Computed values

SiC (P3m1), +2.25% shear strain between [0001] and [1-100]; HSE06@PBE; computed minimum vertical band gap: 3.852 eV [experiment: unstrained SiC (cubic, F-43m): smallest direct gap 6.0 eV (300 K)]
K2CuBiBr6 (Fm-3m); PBEsol; computed minimum vertical band gap: 1.359 eV
HfPtS4 (P2/m), -0.75% biaxial strain in the (100) plane; MS2; computed minimum vertical band gap: 1.275 eV
SnGeSi2O8 (C2), +3% biaxial strain in the (001) plane; HSE06@PBE; computed minimum vertical band gap: 5.137 eV
ordered Hg0.25Zn0.75S (P-4m2), +2.4% biaxial strain in the (001) plane; HSE06@PBE; computed minimum vertical band gap: 2.264 eV
beta-quartz SiO2, +1% biaxial strain in the (11-20) plane; LDA; computed minimum vertical band gap: 5.617 eV [experiment: unstrained SiO2 (P42/mnm): optical gap 8.75 eV (single crystal, 290 K, optical absorption threshold)]
SnS2, freestanding sheet, -0.8% uniaxial strain along a shortest lattice vector; HSE06@PBE; computed minimum vertical band gap: 2.631 eV
ordered W0.5Mo0.5S2, freestanding sheet; PBEsol; computed minimum vertical band gap: 1.815 eV
BiGaAl2Sb4 (P-4m2); HSE06; computed minimum vertical band gap: 0.792 eV
MgZnAl4O8 (F-43m), at 20 GPa; HSE06@PBE; computed minimum vertical band gap: 6.987 eV
MgCdHg2Te4 (Pmm2), +0.75% uniaxial strain along [001]; HSE06@PBE; computed minimum vertical band gap: 0.967 eV
w-BN (P63mc), +2.25% shear strain between [1-100] and [11-20]; PBE; computed minimum vertical band gap: 8.055 eV [experiment: BN (hexagonal (h-BN), P63/mmc): smallest direct gap 6.4 eV (film, 300 K, photocurrent spectroscopy)]